Compound; Symmetry; Case; measured; Method; Remark; Result
WC-type VC (11-20) surface; -; 9.8 Å film; VC (Fm-3m): mean surface energy = 1.35 J/m²; GGA-PBE; doubtful: it includes the strain energy of another functional's geometry; surface energy 2.60 J/m^2
ordered Ge0.75Si0.25; P3m1; -; -; MACE-MPA-0 (machine-learned potential); -; formation energy 0.01 eV/atom
MgKP; P4/nmm; Sr on the K site (Sr_K), 1 in 8; -; LDA; doubtful: it includes the strain energy of another functional's geometry; substitution energy 0.43 eV
WMo2ReS8; Pm; sheet, 2 layers; -; LDA; -; electronic density of states near the Fermi level (within about 0.2 eV) 0.424 states/eV per atom
Pd; Fm-3m; (001) surface, 15.5 Å film; Pd (Fm-3m): work function = 5 eV (photoelectric); rVV10; -; electron work function 5.40 eV
lonsdaleite (C); P63/mmc; -; C (cubic, Fd-3m): bulk modulus = 442 GPa (298 K); WC; -; bulk elastic modulus 429 GPa
ordered Ge0.5Si0.5O2; P21; -; -; GGA-PBEsol; -; "a-axis lattice constant 4.975 Å; lattice parameter b 5.012 Å; length of lattice vector c 7.020 Å"
V2Mn2O7; C2/m; -; a = 6.71, b = 8.726, c = 4.97 Å (on the paper's own axes), density = 3.79 g/cm³ (thortveitite type, pycnometry); GGA-PBEsol; -; "a-axis lattice constant 6.241 Å; lattice parameter b 8.633 Å; length of lattice vector c 5.009 Å; mass per unit volume 4.065 g/cm3; average nearest-neighbor distance ⟨dNN⟩ 1.795 Å; β angle of the conventional unit cell 101.4 °"
SiC; R-3m; -; SiC (R3m): volume = 10.33 Å³/atom (diffraction); MACE-MPA-0 (machine-learned potential); -; mean atomic volume 11.0 A^3/atom
Bi4Sb2Te9; C2/m; -; -; r2SCAN+rVV10; -; electron effective mass m* 0.12 m₀
SrCsBrCl2; P4mm; -; -; LAK; -; mean atomic volume 38.7 A^3/atom
BAl3P2As2; P3m1; neutral As vacancy (V_As) (next to 1 Al and 3 B), 32-atom cell, from the pure elements; -; SevenNet-l3i5 (machine-learned potential); -; E_f 1.11 eV
V2CaAs2 (11-20) surface; P-3m1; 5.9 Å film; -; GGA-PBE; -; electronic density of states near the Fermi level (within about 0.2 eV) 0.692 states/eV per atom
Bi2Te3; R-3m; free-standing 2D crystal, 1 layer; Bi2Te3 (R-3m): ionisation energy = 5.3 eV (photoemission threshold); PBE+D3; -; ionization potential (IP) 5.37 eV
beta-InSe; -; free-standing 2D crystal, 3 layers; bulk InSe (P63/mmc): band gap = 1.27 eV (300 K, optical absorption); HSE06@PBE; -; calculated band gap 1.39 eV
WS2; -; free-standing 2D crystal; -; GGA-PBE; -; EA 3.57 eV
GaAlO3; R3c; -; GaAlO3 (alloy, R-3c): band gap = 6.45 eV (film, XPS energy-loss onset); RPBE; -; calculated band gap 4.29 eV
epsilon-FeSi (001) surface; P213; 4.5 Å film; -; HSEsol; doubtful; EA 4.13 eV
ordered W0.75Mo0.25; R-3m; Cr on the Mo site (Cr_Mo), under +1% of biaxial strain in the (0001) plane ({111} on the underlying cubic axes), 20% Cr; -; GGA-PBE; -; "a-axis lattice constant 9.084 Å; length of lattice vector c 2.710 Å; avg. dopant–NN distance (8 neighbors) 2.739 Å; relative change in volume per atom -0.623 %"
TiTa2C3; I4/mmm; -; -; GGA-PBEsol; -; formation energy -0.80 eV/atom
Zn3CdO4; P-43m; -; Zn3CdO4 (alloy, P63mc): band gap = 2.46 eV (film, near-band-edge luminescence); GGA-PBE; -; calculated band gap 0.31 eV
Al3Ta3N8; Pm; neutral Al vacancy (site 3 of 3), 42-atom cell; -; r2SCAN0; -; "calculated energy gap between occupied and unoccupied states 1.752 eV; total magnetic moment per cell 3 μB; largest local spin magnetic moment μ_spin 0.574 μB"
NiCoGeSi (100) surface; P21; 13.7 Å film; -; SevenNet-l3i5 (machine-learned potential); -; surface energy 0.70 J/m^2
nickeline (NiAs); P63/mmc; -; -; vdW-DF-C09; -; electronic density of states near the Fermi level (within about 0.4 eV) 0.597 states/eV per atom